At the HSE06@PBE level, the (112̄0) surface plane of ordered Si₀.₅Ge₀.₅ (R3m, No. 160) (9.9 Å film, hydrogen-capped) shows an ionization energy of 4.89 eV.
At the HSE06@PBE level, the (112̄0) surface plane of ZnCd₂Se₂Te (P3m1, No. 156) (4.4 Å film) shows an ionization energy of 6.17 eV.
According to PBE+D3, an atomically thin sheet of 4H-SnS₂ (2 layers) has an ionization energy of 6.71 eV. As measured, SnS2 (P-3m1) has an ionisation energy of 6.44 eV (single crystal, 300 K, slight surface contamination, possible band bending, XPS).
At the r²SCAN+rVV10 level, the (101̄0) surface plane of Pb₂SnSeTe₂ (P3̄m1, No. 164) (15.7 Å film) shows an ionization energy of 4.49 eV.
According to DFT (r2SCAN), an atomically thin sheet of HfSSe (P3m1, No. 156) (5 layers) (remark: doubtful) has an ionization energy of 5.85 eV.
At the DFT (PBE) level, the (001) surface plane of yttrium scandium nitride YSc₂N₃ (Cmcm, No. 63) (4.7 Å film) shows an ionization energy of 3.12 eV.
At the rev-vdW-DF2 level, a sheet of 2H-WS2 (P63/mmc) (1 layer) shows an ionization energy of 5.91 eV. Measurements on WS2 (R3m) find an ionisation energy of 5.74 eV (film, 1 layer).
At the PBE+D3 level, V_Te⁰ (site 6 of 6) in a sheet of BiSb₃Te₆ (20-atom cell) shows an ionization energy of 4.52 eV.
According to DFT (PBE), the (112̄0) surface plane of PbSnSSe (R3m, No. 160) (4.2 Å film) has an ionization energy of 4.65 eV.
At the DFT (PBEsol) level, the (100) surface plane of indium aluminum arsenide In₂AlAs₃ (I4̄m2, No. 119) (10.5 Å film) shows an ionization energy of 4.97 eV.
According to DFT (PBE), the (100) surface plane of β-NaFeO2-type MgSiN₂ (13.2 Å film) has an ionization energy of 4.78 eV.
According to DFT (PBEsol), the (100) surface plane of potassium iridium oxide K₄IrO₄ (I4/m, No. 87) (7.8 Å film) has an ionization energy of 1.66 eV.